We ran r²SCAN+rVV10 on Cu2MnTe2 (P-4m2) and found that its D_calc is 6.30 g/cc, its E_hull (compound itself excluded from the hull) is 134 meV per atom and its cohesive energy of the solid is 3.48 eV per atom.
We ran optB86b-vdW on P (R-3m) and found that its D_calc is 3.18 g/cc and its density of states at the Fermi energy is 0.32 per eV per atom. Measurements on P (yellow (white) phosphorus, I-43m) find a density of 1.82 g/cm³ (293 K).
When BrHf2NbO6 (Ama2) is calculated with r²SCAN+rVV10, the mean atomic volume is 15.4 Å3/atom.
We ran r²SCANh on CrCuF6 (R-3) and found that its mean atomic volume is 11.0 Å3/atom.
We ran r²SCAN+rVV10 on AuBrI2 (P-1) and found that its E_f is -0.08 eV per atom.
When double perovskite Ca2CoO6W is calculated with DFT-PBE, the D_calc is 5.88 g/cc, the E_hull (compound itself excluded from the hull) is 66 meV per atom and the cohesive energy of the solid is 5.91 eV per atom.
When AcCmTl2Po4 (I-4m2) is calculated with DFT-r2SCAN, the theoretical minimum vertical gap between the valence and conduction bands is 1.08 eV.
We ran DFT-r2SCAN on Cl2Li2O6 (Pmn21) and found that its net magnetization is 0.00 μB per atom.
When LiRu2Si2 (I4/mmm) is calculated with DFT-r2SCAN, the net magnetization is 0.00 μB per atom.
When S9Sb3Tl8 (Cm) is calculated with r²SCAN+rVV10, the mean atomic volume is 28.2 Å3/atom.
We ran r²SCAN+rVV10 on K3Mo2Cl9 (P63/m) and found that its mean atomic volume is 25.4 Å3/atom. Measurements on it find a volume of 25.91 Å³/atom (diffraction).
We ran HSE06+D3 on H9Mn2OsRb3 (R-3m) and found that its theoretical energy band gap is 2.79 eV.
We ran PBE0 on lithium calcium hexafluoroaluminate (LiCAF) and found that its mean atomic volume is 11.7 Å3/atom. Measurements on it find a volume of 11.63 Å³/atom (diffraction).
When monoclinic Cu2SiS3 (Cc) is calculated with r²SCANh, the mean atomic volume is 17.5 Å3/atom.
We ran DFT-r2SCAN on Ga2SnTe3 (R3m) and found that its E_f is -0.35 eV per atom.
When CrF4Li (P2/c) is calculated with DFT-PBE, the FM stabilisation energy against the most favourable competing order is 0.0 meV per magnetic atom.
When pseudo-hollandite Cr5RbSe8 is calculated with r²SCAN fit to orders, Monte Carlo, the Curie temperature TC by total-energy mapping is 155 K.
When AuH9KTc (Imm2) is calculated with DFT-r2SCAN, the D_calc is 3.91 g/cc, the E_hull (compound itself excluded from the hull) is 77 meV per atom and the cohesive energy of the solid is 2.70 eV per atom.
We ran rev-vdW-DF2 on BrCl3O (P21/m) and found that its E_f is -0.01 eV per atom.
We ran a learned potential, on a structure that the potential relaxed and DFT didn't on Bi3Ho (Cmcm) and found that its V_MLIP (MLIP-relaxed geometry, not DFT-relaxed) is 30.63 Å3/atom, its MLIP formation energy (MLIP-relaxed structure, no DFT relaxation) is -0.379 eV per atom and its energy relative to competing phases from a machine-learning potential, on a geometry optimized with the potential but not with DFT is 133 meV per atom.
We ran DFT-PBE on Th3P4-type La3Te4 and found that its E_f is -1.60 eV per atom.
When OTl (R-3m) is calculated with HSE06+D3, the net magnetization is 0.00 μB per atom.
When KZn4SbAs2 (R-3m) is calculated with DFT-PBE, the mean atomic volume is 24.2 Å3/atom.
When VWN2 (P63/mmc) (no spin) is calculated with DFT-r2SCAN, the bulk elastic modulus is 345 GPa.